We ran r2SCAN on the (101) surface plane of orthorhombic GaRhTa (Pnma, no. 62) and found that its work function Φ is 4.49 eV.
We ran r2SCAN+rVV10 on Ba2Sc2O5 (Pbam) and found that its magnetic moment per atom is 0.00 μB/atom.
We ran r2SCAN+rVV10 on a neutral Cu vacancy in monoclinic CuSeTeY (P21/c, no. 14) (Cu-rich) and found that its E_f is 0.20 eV.
When rhombohedral O12Pu6Ta (R-3, no. 148) is calculated with r2SCAN, the calculated electronic band gap is 0.00 eV.
We ran RPBE on the (110) surface plane of B2 CoZr and found that its H adsorption energy (RPBE) is -0.72 eV, its ΔE_OH* (RPBE) is -1.70 eV and its RPBE adsorption energy difference ΔE_H − ΔE_OH is 0.99 eV.
We ran r2SCAN on a neutral O vacancy in trigonal Ir2NaO6 (P-31m, no. 162) and found that its change in net magnetic moment per vacancy is 0.19 μ_B.
When the (20-1) surface plane of monoclinic CuHgInTe3 (Cm, no. 8) is calculated with r2SCAN+rVV10, the surface energy per unit area is 0.42 J m⁻².
We ran r2SCAN on orthorhombic Ce2Co3Ge5 (Ibam, no. 72) and found that its volume per atom is 16.7 Å³ per atom.
We ran r2SCAN+rVV10 on the (10-11) surface plane of MAX-phase InNZr2 and found that its work function Φ is 3.89 eV.
When RbK2ScV2O8 (P-3m1) is calculated with HSE06, the calculated electronic band gap is 4.72 eV.
When the (203) surface plane of tetragonal Fe2Ga3Mn (P4/mmm, no. 123) is calculated with r2SCAN, the surface energy per unit area is 1.38 J m⁻².
We ran HSE06 on rhombohedral BaCO3 (R3m, no. 160) and found that its calculated direct band gap is 6.59 eV.
When orthorhombic MgSc2 (Cmcm, no. 63) is calculated with r2SCAN, the bulk modulus is 51 GPa.
We ran r2SCAN on monoclinic F7HfY (P21, no. 4) and found that its magnetic moment per atom is 0.00 μB/atom.
When La4Ru2I (R-3m) is calculated with r2SCAN+rVV10, the magnetic moment per atom is 0.00 μB/atom.
When tetragonal Be2GeN4Si (I-4, no. 82) is calculated with HSE06, the HSE06 Fermi surface complexity factor for electrons is 1.5, the me* (HSE06, lightest direction) is 0.30 m0, the maximum eigenvalue of the electron effective mass tensor at the HSE06 level is 0.45 m0, the HSE06 minimum direct CB1–CB2 splitting near the CBM is 0.02 eV, the assured HSE06 conduction-band complexity factor is 1.5 and the assured DOS mass md* for electrons from HSE06 is 0.50 m0.
We ran r2SCAN on tetragonal CNTa2 (P4/mmm, no. 123) and found that its H adsorption energy (r2SCAN) is -0.512 eV.
We ran r2SCAN on the (010) surface plane of orthorhombic CuGd2NaS4 (Cmcm, no. 63) and found that its surface energy per unit area is 0.57 J m⁻².
When the (001) surface of La2SnTe (I41/amd) is calculated with r2SCAN+rVV10, the work function Φ is 3.62 eV.
We ran HSE06 on CuAlO2 (I-42d) and found that its E_f is -2.04 eV/atom.
When the (111) surface plane of monoclinic Al3Ga2O8 (C2/m, no. 12) is calculated with the study of a molecule's splitting in DFT (r2SCAN, on a path from the gas that only a learned potential relaxed) (remark: on (111)), the r2SCAN E_act for surface dissociation of NH3 (gas-phase initial state) is 0.00 eV.
When orthorhombic Ge7Sc3 (Cmmm, no. 65) is calculated with r2SCAN, the mass per unit volume is 5.89 g/cm^3, the decomposition energy (negative if stable) is 82 meV per atom, the cohesive energy is 4.37 eV/atom and the density of states at the Fermi level is 0.32 per eV per atom.
We ran r2SCAN on orthorhombic Au3Lu (Pmmn, no. 59) and found that its volume per atom is 19.1 Å³ per atom.
When the (11-20) surface plane of rhombohedral HfOZr3 (R-3, no. 148) is calculated with r2SCAN, the surface energy per unit area is 1.93 J m⁻².
We ran r2SCAN+rVV10 on BaNd2S4 (I-42d) and found that its E_f is -2.43 eV/atom.
We ran RPBE on the (100) surface plane of tetragonal B2Fe5Ge (I4/mcm, no. 140) (slab: large) and found that its F adsorption energy (RPBE) is -1.197 eV.
Experiment gives K2Se4Zn3 (P2/c) a band gap of 2.97 eV (powder, diffuse reflectance). We ran DD-RSH-CAM with spin-orbit coupling on orthorhombic K2Se4Zn3 (Ibam, no. 72) and found that its calculated electronic band gap is 3.74 eV.
When the (010) surface plane of orthorhombic In4Te3 (Pnnm, no. 58) is calculated with DD-RSH-CAM, as a correction to r2SCAN, the DD-RSH-CAM electron affinity is 4.00 eV and the DD-RSH-CAM ionization energy (IE) of the lowest-energy facet is 4.61 eV.
When the (110) surface plane of orthorhombic CdCu2SSe3Si (Pmn21, no. 31) is calculated with r2SCAN+rVV10, the surface energy per unit area is 0.40 J m⁻².
When orthorhombic Ba2O4Si (Pnma, no. 62) is calculated with G0W0 with spin-orbit coupling, the calculated electronic band gap is 7.52 eV.
We ran PBE0 on Ba7Cr(O2)8 (Cm) (remark: the magnetic order is undecided) and found that its magnetic moment per atom is 0.17 μB/atom.
When the (10-14) surface plane of pyrophanite (MnO3Ti) is calculated with r2SCAN+U+rVV10, the surface energy per unit area is 1.18 J m⁻².